Simulation summary

21R-SiC (+1.2% uniaxial strain along [1-100]) was studied in GFN1-xTB (tight binding), where its calculated band gap equals 2.14 eV. Measurements on unstrained SiC (21R, R3m) find a band gap of 2.85 eV (77 K, indirect, exciton energy gap, optical absorption). Within HSE06, GaAl3N4 [Amm2] is found to have a calculated band gap of 4.42 eV. Experiment gives GaAl3N4 (alloy, P63mc) a band gap of 5.2 eV (film, doped, 295 K, photoluminescence). Sc2CH2 [P-3m1] (+0.5% biaxial strain in the (0001) plane) was studied in HSE06, where its calculated band gap equals 0.00 eV. Ca2PF [Pmmn] was studied in B3LYP, where its calculated band gap equals 2.42 eV. Within r2SCAN, Sr2ZrAlO6 [Fm-3m] is found to have a calculated band gap of 0.00 eV. InAl3N2As2 [P3m1] (at 20 GPa) was studied in rev-vdW-DF2, where its calculated band gap equals 0.00 eV. Within optB88-vdW, BaMgAg2Au [Imm2] is found to have a calculated band gap of 0.00 eV. ScAlSi [Cmcm] was studied in r2SCAN, where its calculated band gap equals 0.00 eV. Within PBEsol+SOC, RbSnH [P21/m] is found to have a calculated band gap of 0.46 eV. CaMg2Ni2 [I4/mmm] was studied in r2SCAN, where its calculated band gap equals 0.00 eV. A15 Zr3Au [Pm-3n] was studied in OFR2, where its calculated band gap equals 0.00 eV. When it is measured, the band gap is 0 eV (a metal, no gap). Within TASK, SrLaPSe [R3m] (-0.8% biaxial strain in the (0001) plane) is found to have a calculated band gap of 1.99 eV. Within HSE06, hexagonal La2O3 (+2.4% biaxial strain in the (10-10) plane) is found to have a calculated band gap of 5.21 eV. Experiment gives unstrained La2O3 (P-3m1) a band gap of 6.0 eV (approximate). Ag2HgGeS2Se2 [Fmm2] was studied in B1WC, where its calculated band gap equals 0.79 eV. Within LDA, Bi3SbSe2Te4 [R3m] (-0.75% uniaxial strain along [1-100]) is found to have a calculated band gap of 0.43 eV. Within HISS, Sc2Te [I4/mmm] (-3% biaxial strain in the (001) plane) is found to have a calculated band gap of 0.00 eV. In3Al4P7 [R3m] (+1.2% uniaxial strain along [1-100]) was studied in HSE06, where its calculated band gap equals 1.96 eV. Within GAM, Tl3NbO4 [Imm2] is found to have a calculated band gap of 2.52 eV. Within HSE06, Cs2SnTeO6 [R3] is found to have a calculated band gap of 4.16 eV. CsCu3O2 [P-3m1] was studied in r2SCAN, where its calculated band gap equals 1.71 eV. WMo3Se4Te4 [P3m1] (+3.38% shear strain between [1-100] and [11-20]) was studied in LDA, where its calculated band gap equals 0.25 eV. Within DD-r²SCANH, GaAlN2 [R3m] (+3.6% biaxial strain in the (0001) plane) is found to have a calculated band gap of 3.91 eV. TaWMo2S8 [P3m1] (+0.5% biaxial strain in the (0001) plane) was studied in HISS, where its calculated band gap equals 0.00 eV. KVOBr3Cl [P1] was studied in DSH, where its calculated band gap equals 3.54 eV. NaMgAsO4 [I-4] was studied in HISS, where its calculated band gap equals 6.88 eV. Within r²SCAN+rVV10, Ti2VAlC2 [P3m1] is found to have a calculated band gap of 0.00 eV. Ca3MgO4 [Cmmm] (-0.8% uniaxial strain along [001]) was studied in DD-RSH-CAM, where its calculated band gap equals 7.38 eV. ZnIn2SnSb4 [I-42m] was studied in HSE06, where its calculated band gap equals 0.33 eV. Ag3Hg2In3Te8 [P-4] was studied in PBE0, where its calculated band gap equals 1.28 eV. Within HLE17, Tl2Ga2S3Te [P3m1] is found to have a calculated band gap of 0.45 eV. Ca2AuN [R3m] was studied in TPSSh, where its calculated band gap equals 1.03 eV. Within TASK, Bi2Se2IBr [Pm] (+2.4% uniaxial strain along [001]) is found to have a calculated band gap of 2.23 eV.